{"formula": "Sn3Pb3SeS2Te3", "sg": "No. 8", "xc": "HSE06@PBE", "calculated band gap Eg [eV]": 0.56}
{"formula": "CoPdNi2Si8", "sg": "No. 8", "xc": "r²SCAN", "calculated band gap Eg [eV]": 0.00}
{"formula": "PdCuNiSn", "sg": "No. 216", "xc": "GGA-PBEsol", "calculated band gap Eg [eV]": 0.00}
{"formula": "In6Se7", "sg": "No. 11", "case": "P = 6 GPa", "xc": "revPBE+D3(BJ)", "calculated band gap Eg [eV]": 0.00, "experiment": "In6Se7 (P21/m) at ambient pressure: band gap 0.77 eV (20 K, microtransmittance)"}
{"formula": "rutile GeO2", "sg": "P42/mnm", "xc": "PW91", "calculated band gap Eg [eV]": 1.15, "experiment": "band gap 4.68 eV (rutile, 10 K, optical absorption)"}
{"formula": "Cd3AlGaSnO8", "sg": "No. 8", "case": "+1% biaxial strain parallel to (010)", "xc": "GGA-PBE", "calculated band gap Eg [eV]": 0.56}
{"formula": "rutile tin(IV) oxide", "sg": "No. 136", "case": "applied [100]–[001] shear of +2.25%", "xc": "HSE06@PBE", "calculated band gap Eg [eV]": 2.38, "experiment": "unstrained SnO2 (rutile, P42/mnm): band gap 3.7 eV (0 K)"}
{"formula": "TaMoSeTe3", "case": "nanosheet, ΔL/L0 = +2% along the in-plane direction orthogonal to a shortest lattice vector, other dimensions clamped", "xc": "rev-vdW-DF2", "calculated band gap Eg [eV]": 0.00}